According to DFT (r2SCAN), Lu5Pb3Ge (Cmc21) has a computed bandgap energy of 0.00 eV.
At the r²SCAN+rVV10 level, CuFe2O4H (R-3m) shows a formation energy of -1.32 eV per atom.
According to DFT (r2SCAN), K2Hf4Mo3Si3O24 (C2) has a net magnetization of 0.00 μ_B/atom.
At the hybrid DFT (HSE06) level, TlYS2 (R-3m) shows a computed direct gap Eg^dir of 3.27 eV and a computed electronic band gap Eg with SOC included of 1.94 eV.
According to r²SCAN+rVV10, Ba2CdSe3 (Pnma) has an atomic volume of 31.0 Å^3/atom. Experiment gives it a volume of 30.79 Å³/atom (diffraction).
According to r²SCAN+U, CuCo3O4 (I4/mcm) has a net magnetization of 0.00 μ_B/atom.
At the DFT (r2SCAN) level, LaMoBO6 (P2_1) shows a B0 of 101 GPa.
According to hybrid DFT (HSE06), silver indium molybdate (P2/c) has a net magnetization of 0.00 μ_B/atom.
At the DFT (r2SCAN) level, Li5AsO5 (C2/m) shows a B0 of 106 GPa.
According to DFT (r2SCAN), Zr2BeB3 (P6/mmm) (spin-orbit: if heavy) has a 300 K resistivity of 8-nm-wide square nanowires from r2SCAN, corrected for spin-orbit interaction where applicable of 24.9 μΩ·cm.
At the DFT (r2SCAN) level, ScS (P63/mmc) shows an atomic volume of 17.7 Å^3/atom. Experiment gives ScS (Fm-3m) a volume of 17.23 Å³/atom (diffraction).
At the r²SCAN, without spin-orbit coupling, at 300 K level, ScSnS3 (C2/m) shows an electron DOS mass of 1.12 m_0 and a hole density-of-states effective mass of 1.14 m_0.